Computed values

β-scandium oxyhydroxide / the RPA on the volume (on r2SCAN's orbitals) / V_RPA: 9.52 A^3/atom
cubic perovskite PaKO3 / the RPA on the volume (on r2SCAN's orbitals) / V_RPA: 16.61 A^3/atom
SbO3H (No. 43) / the RPA on the volume (on r2SCAN's orbitals) / V_RPA: 13.89 A^3/atom
La2CCl (No. 166) / the RPA on the volume (on r2SCAN's orbitals) / V_RPA: 23.27 A^3/atom [expt.: volume = 23.54 Å³/atom (diffraction)]
Ag3CsSe2 (No. 12) / the RPA on the volume (on r2SCAN's orbitals) / V_RPA: 25.65 A^3/atom [expt.: volume = 26.02 Å³/atom (diffraction)]
Ta2Cu2Be15 (R-3m) / the RPA on the volume (on r2SCAN's orbitals) / V_RPA: 9.13 A^3/atom
AlTiNbO6 (Pc) / the RPA on the volume (on r2SCAN's orbitals) / V_RPA: 10.40 A^3/atom
CsH2AsO4 (Fdd2) / the RPA on the volume (on r2SCAN's orbitals) / V_RPA: 16.18 A^3/atom [expt.: volume = 15.72 Å³/atom (diffraction)]
SiP2O7 (P63/m) / the RPA on the volume (on r2SCAN's orbitals) / V_RPA: 11.52 A^3/atom [expt.: SiP2O7 (P21/c): volume = 10.88 Å³/atom (diffraction)]
magnesium cyanamide (MgCN2) (No. 166) / the RPA on the volume (on r2SCAN's orbitals) / V_RPA: 10.86 A^3/atom
thorium monosulfide (ThS) (No. 225) / the RPA on the volume (on r2SCAN's orbitals) / V_RPA: 22.88 A^3/atom [expt.: volume = 22.93 Å³/atom (diffraction)]
Pt2Th (No. 139) / the RPA on the volume (on r2SCAN's orbitals) / V_RPA: 20.92 A^3/atom
RbKO2H2 (No. 87) / the RPA on the volume (on r2SCAN's orbitals) / V_RPA: 13.98 A^3/atom
ScInO3 (R-3) / the RPA on the volume (on r2SCAN's orbitals) / V_RPA: 12.20 A^3/atom
SrSbF5 (No. 57) / the RPA on the volume (on r2SCAN's orbitals) / V_RPA: 15.30 A^3/atom [expt.: volume = 15.55 Å³/atom (diffraction)]
ZnCo3B2 (No. 12) / the RPA on the volume (on r2SCAN's orbitals) / V_RPA: 9.25 A^3/atom